Within DFT-PBEsol, WO3 (space group Pm-3m) (-1.2% uniaxial strain along [111]) is found to have a softest optical mode frequency at q = 0 (negative if unstable) of -260.5 cm^-1. Within DFT-r2SCAN, orthorhombic Hf₃NbO₈ (space group Amm2) is found to have a volume of 10.9 Å³/atom. orthorhombic RuCoNiSi₆ (space group Imm2) (at 8 gigapascals) was studied in DFT (LDA), where its density of states within about 0.2 eV of the Fermi energy equals 0.322 states/eV per atom. monoclinic Sn₂Ge₅Se₇ (space group C2/m) was studied in DFT-PBEsol, where its heat of formation equals -0.29 eV per atom. Within r2SCAN+rVV10, trigonal ReHfTe₄ (space group P3m1) is found to have a density of states within about 0.2 eV of the Fermi energy of 0.535 states/eV per atom, a spin polarization near EF of 14.94 % and a maximum atom-resolved spin moment of 1.787 μB. monoclinic InS (space group C2/m) was studied in DFT (LDA), where its calculated energy gap equals 0.57 eV. Experiment gives InS (Pnnm) a band gap of 1.9 eV (single crystal, 300 K, optical measurements). orthorhombic Ta₆NbC₇ (space group Immm) (ε_biax = +1% in the (010) plane) was studied in DFT-r2SCAN, where its unit-cell parameter a equals 3.185 Å, its lattice constant b equals 4.456 Å, its c-axis length equals 22.32 Å, its ρ_calc equals 13.24 g/cm³, its average nearest-neighbor distance equals 2.228 Å and its shortest Ta–neighbor distance in the first coordination shell equals 2.228 Å. Within GFN1-xTB (tight binding), Ga4N3Sb (space group P3m1) (at 2 GPa) is found to have a volume of 15.1 Å³/atom.